{"compound": "Li8Sr2Ga9", "space_group": "R3m", "method": "r²SCAN", "computed band gap [eV]": 0.00}
{"compound": "Li2ZnB2O5", "space_group": "Cm", "method": "HSE", "computed band gap [eV]": 5.65}
{"compound": "CrP2O7", "space_group": "C2", "method": "r2SCAN+rVV10", "largest atomic moment [μB]": 1.73, "magnetisation [T]": 0.22, "size of the spin polarisation at Fermi level [%]": 100, "lead of parallel spins over the best other order [meV per magnetic atom]": 9.6}
{"compound": "ordered RaZr0.5Ti0.5O3", "space_group": "R3m", "method": "r2SCANh", "computed least direct gap [eV]": 3.72, "density [g/cm³]": 8.06, "energy above competing phases [meV/atom]": 9}
{"compound": "LuF3", "space_group": "R-3", "method": "HSE06+D3", "computed least direct gap [eV]": 8.72, "density [g/cm³]": 5.53, "energy above competing phases [meV/atom]": 217, "measured": "LuF3 (orthorhombic, Pnma): density = 8.3 g/cm³ (298 K)"}
{"compound": "YTiB4", "space_group": "Immm", "method": "r²SCAN", "volume [Å³/atom]": 10.3}
{"compound": "Fe4Rh3Pd", "space_group": "Im-3m", "method": "r²SCAN", "energy of formation [eV/atom]": -0.17}
{"compound": "Tb2FeSi2", "space_group": "C2/m", "method": "r²SCAN", "remark": "4f moments left out", "largest atomic moment [μB]": 2.42, "magnetisation [T]": 0.00, "size of the spin polarisation at Fermi level [%]": 0.0, "lead of parallel spins over the best other order [meV per magnetic atom]": -75}
{"compound": "Li2CdSnS4", "space_group": "Pmn21", "method": "HSE", "computed band gap [eV]": 3.07, "measured": "band gap = 3.26 eV (powder, diffuse reflectance)"}
{"compound": "Be4In3Al5S16", "space_group": "Pm", "method": "r²SCAN", "static permittivity": 12.9}
{"compound": "GdFeO3-type CsEuBr3", "method": "r²SCAN", "density [g/cm³]": 4.31, "energy above competing phases [meV/atom]": -10, "cohesive energy [eV/atom]": 3.61}
{"compound": "Cs2CrTiCl6", "space_group": "C2/m", "method": "r²SCAN", "energy of formation [eV/atom]": -1.95}
{"compound": "CsFeGeO4", "space_group": "I-4", "method": "r²SCAN", "density [g/cm³]": 3.94, "energy above competing phases [meV/atom]": 45, "cohesive energy [eV/atom]": 4.75}
{"compound": "KBaYCl6", "space_group": "P-6", "method": "r2SCANh", "computed band gap [eV]": 5.63}
{"compound": "Ti2CuAlB5", "space_group": "Cmcm", "method": "r²SCAN", "net moment [μB/atom]": 0.00}
{"compound": "Ba2AgReO6", "space_group": "R-3", "method": "r²SCAN", "density [g/cm³]": 7.34, "energy above competing phases [meV/atom]": -9, "cohesive energy [eV/atom]": 5.36}
{"compound": "Cr2O5·H2O", "space_group": "P1", "method": "r²SCAN", "density [g/cm³]": 3.03, "cohesive energy [eV/atom]": 4.43}
{"compound": "Pd5Cu10Sn3", "space_group": "I4mm", "method": "GGA-PBEsol", "energy of formation [eV/atom]": -0.17}
{"compound": "Na2CdO2", "space_group": "Pccn", "method": "r²SCAN", "density [g/cm³]": 4.17, "energy above competing phases [meV/atom]": 42, "cohesive energy [eV/atom]": 3.09}
{"compound": "YMn2AsN", "space_group": "Cmcm", "method": "r²SCAN", "net moment [μB/atom]": 0.00}
{"compound": "Th2N2Se", "space_group": "P-3m1", "method": "HSE06, on r2SCAN's cells", "slope of the HSE06 band gap with pressure [meV per GPa]": -10, "HSE06 gap's slope with the logarithm of the volume [eV]": 1.19}
{"compound": "CuCr2Se3Cl", "space_group": "R-3m", "method": "r²SCAN", "energy of formation [eV/atom]": -0.80}
{"compound": "LuZrCo2Si6", "space_group": "Amm2", "method": "r²SCAN", "volume [Å³/atom]": 15.2}
{"compound": "Si2O(BO3)2", "space_group": "Cc", "method": "r²SCAN", "density [g/cm³]": 2.49, "energy above competing phases [meV/atom]": 51, "cohesive energy [eV/atom]": 6.53}
{"compound": "Sr3MnAsF5", "space_group": "R3m", "method": "r2SCAN+U", "gain of a non-collinear order over the lowest collinear one [meV per magnetic atom]": 8.3, "gain of a non-collinear order with the crystal held [meV per magnetic atom]": 8.3, "gain of a non-coplanar order over the lowest flat or collinear one [meV per magnetic atom]": 0.0, "gain of the lowest order found, collinear or not, over the try's own [meV per magnetic atom]": 12.2, "angle between the nearest spins that lie on no one line [°]": 120, "net moment per magnetic atom with spins free to turn [μB]": 0.00}
{"compound": "Tl2SiCl6", "space_group": "Fm-3m", "method": "r²SCAN", "net moment [μB/atom]": 0.00}
{"compound": "TiCu2", "space_group": "Cmcm", "system": "element: H", "method": "r²SCAN", "mean binding energy of the H that fills it [eV]": 0.19}
{"compound": "KAg2VS4", "space_group": "Ama2", "method": "r2SCAN+rVV10", "energy of formation [eV/atom]": -0.76}
{"compound": "Ba4O3F2", "space_group": "C2/m", "method": "G0W0@r2SCAN", "least direct gap by G0W0 from r2SCAN [eV]": 5.05, "excess of the least direct gap over the band gap by G0W0 from r2SCAN [eV]": 0.25}
{"compound": "CaNiSi2O6", "space_group": "C2/c", "method": "constrained RPA (on PBEsol's bands without spin)", "repulsion U in the frontier d bands by constrained RPA [eV]": 4.1, "Hund's coupling J in the frontier d bands by constrained RPA [eV]": 0.57, "ratio U/W of the frontier d bands by constrained RPA": 8.20, "ratio of the cost of moving an electron between two ions to its orbitals' spread by hopping": 9.30}
{"compound": "ZnSiP2", "space_group": "P-4m2", "method": "r2SCAN+rVV10", "density [g/cm³]": 3.45, "energy above competing phases [meV/atom]": 47, "cohesive energy [eV/atom]": 3.75, "measured": "ZnSiP2 (I-42d): density = 3.39 g/cm³ (X-ray)"}
{"compound": "paraelectric SbSI", "method": "r2SCAN+rVV10", "binding energy of chains [meV/Å]": 276, "binding energy of chains without the dispersion term [meV/Å]": 117}